First-principles data

According to r2SCAN+rVV10, Th3N3BrF2 (space group R-3m) has a mean atomic volume of 18 Å³/atom.
At the r2SCAN level, GdAl23GeSi5O48 (space group P1) shows a mean atomic volume of 10 Å³/atom.
At the r2SCAN+rVV10 level, La3GeTe2 (space group I4/mmm) shows a mean atomic volume of 33 Å³/atom.
According to r2SCAN, TaSbO4F2 (space group C2/m) has a mean atomic volume of 15 Å³/atom.
According to HSE06, Ca6RhCu3Zn2As6 (space group P-62m) has a mean atomic volume of 21 Å³/atom.
According to r2SCAN, Hf10Ga7 (space group P-31m) has a mean atomic volume of 19 Å³/atom.
At the r2SCAN+rVV10 level, HfPd2Hg (space group P4/nmm) shows a mean atomic volume of 18 Å³/atom.
According to r2SCANh, Ba7CuNb16O48 (space group Pm) has a mean atomic volume of 14 Å³/atom.
At the r2SCAN+U+rVV10 level, CuP2O6 (space group C2/c) shows a mean atomic volume of 12 Å³/atom. In the lab, it shows a volume of 11.86 Å³/atom (diffraction).
At the r2SCAN level, Ga2HfSe4 (space group R3m) shows a mean atomic volume of 26 Å³/atom.
At the r2SCAN level, Cs3ErAs2 (space group Ibam) shows a mean atomic volume of 43 Å³/atom.
At the SCAN level, HfNbO4 (space group P2_1) shows a mean atomic volume of 11 Å³/atom.
According to r2SCAN+U, Co2Ga4O9 (space group P-3c1) has a mean atomic volume of 9 Å³/atom.
According to r2SCAN+rVV10, CdIn2GeN4 (space group Pmn21) has a mean atomic volume of 14 Å³/atom.
According to r2SCAN, YThSi2 (space group P21/m) has a mean atomic volume of 23 Å³/atom.
At the r2SCAN level, Sc8Ag4Ga3Sn (space group P4/mmm) shows a mean atomic volume of 20 Å³/atom.
At the HSE06 level, V2O5 (space group C2) shows a mean atomic volume of 18 Å³/atom. In experiments on V2O5 (Pmmn), the volume is 12.80 Å³/atom (292 K, diffraction).
According to r2SCAN, Yb2PaN3 (space group C2/m) has a mean atomic volume of 15 Å³/atom.
According to r2SCAN, GeB6 (space group R-3m) has a mean atomic volume of 9 Å³/atom.
According to HSE06, Zn3BeO4 (space group Pmn2_1) has a mean atomic volume of 10 Å³/atom.
According to r2SCAN+rVV10, W2Be17 (space group R-3m) has a mean atomic volume of 8 Å³/atom.
At the HSEsol level, NaMg16Zn15Te31F (space group Cm) shows a mean atomic volume of 31 Å³/atom.
According to HSE06, Ba12H5I12F7 (space group P222) has a mean atomic volume of 29 Å³/atom.
According to r2SCAN, PdCu4AuSb (space group I4/mmm) has a mean atomic volume of 15 Å³/atom.
According to r2SCAN, Ba4SrO5 (space group I4/m) has a mean atomic volume of 20 Å³/atom.
At the r2SCAN level, ScZr2TaPbC3 (space group P6_3mc) shows a mean atomic volume of 15 Å³/atom.
At the HSE06 level, Li2Ba(O2)2 (space group C2/c) shows a mean atomic volume of 12 Å³/atom.
According to r2SCAN, Cr2CoB2 (space group P4/mbm) has a mean atomic volume of 9 Å³/atom.
At the r2SCAN+rVV10 level, InSnNb2S4 (space group Pmm2) shows a mean atomic volume of 21 Å³/atom.
According to r2SCAN, MnRhP (space group P-62m) has a mean atomic volume of 13 Å³/atom.
According to HSE06, PbGa2O4 (space group Ama2) has a mean atomic volume of 15 Å³/atom. Measurements on it find a volume of 15.07 Å³/atom (diffraction).
According to r2SCAN, Zr6AlGe (space group Fm-3m) has a mean atomic volume of 21 Å³/atom.